DFT results

Crystal & Space group & System & Functional & Remark & Mean atomic volume [Å3/atom] & expt. \\
\hline
Hf2Se3Te & P3m1 & -0.75% uniaxial strain along [1-100] & r2SCAN+D3(BJ) & - & 26 & - \\
trigonal MgPb$_2$Se$_3$ & P$\bar{3}$m1 & (0001) in-plane biaxial strain of +2.4% & PBEsol & - & 26 & - \\
cubic Cu$_8$SeO$_3$ & F$\bar{4}$3m & - & vdW-DF3-opt1 & - & 15 & - \\
tetragonal Mg$_6$AlSn & P4/mmm & - & LAK & - & 21 & - \\
kotulskite (PdTe) & P63/mmc & -1.2% uniaxial strain along [1-100] & r2SCAN+rVV10 & - & 21 & unstrained PdTe (P63/mmc): volume = 21.17 Å³/atom (diffraction) \\
tetragonal VPd$_3$Cu$_2$ & P4/mmm & - & MS-PBEl & - & 13 & - \\
CsRbSiH6 & F-43m & - & LDA & - & 14 & - \\
tetragonal MnPd$_5$ & P4/mmm & - & MACE-MPA-0 (machine-learned potential) & not the ground state & 15 & - \\